Simulation summary

- B2 ScCu (Pm-3m): PET-OMAD-S (machine-learned potential) isotropic aggregate V_P 5.152 km/s, polycrystalline transverse sound velocity 2.733 km/s, Debye temperature Θ_D from the average sound velocity 357.0 K
- zeta′-Au₅Sn, +1.6% [0001] uniaxial strain: MACE-MPA-0 (machine-learned potential) strain energy 0.415 meV atom⁻¹, uniaxial stress σ (positive in tension) 0.422 GPa
- CuAu-I Ga₀.₅Al₀.₅As, +2.4% equibiaxial strain in (110): PET-MAD-S 1.6 (machine-learned potential) atomic volume 23 A^3/atom
- Heusler TiRu2Al (Fm-3m): MACE-MPA-0 (machine-learned potential) atomic volume 14 A^3/atom
- WP (No. 187): DFT-PBEsol Debye temperature Θ_D from the average sound velocity 473.2 K; vs experiment: WP (Pnma): Debye temperature = 472 K (single crystal, calorimetric, low-temperature specific heat)
- scheelite-type PbWO₄: DFT (LDA) atomic volume 14 A^3/atom; vs experiment: volume = 15.04 Å³/atom (290 K, diffraction)
- Cu₂O (No. 224): WC computed lowest direct bandgap 0.480 eV; vs experiment: band gap = 2.17 eV (cuprite)
- zinc-blende AlAs (No. 216), -0.8% [001] uniaxial strain: PBE+D3 atomic volume 23 A^3/atom; vs experiment: unstrained AlAs (F-43m): volume = 22.67 Å³/atom (diffraction)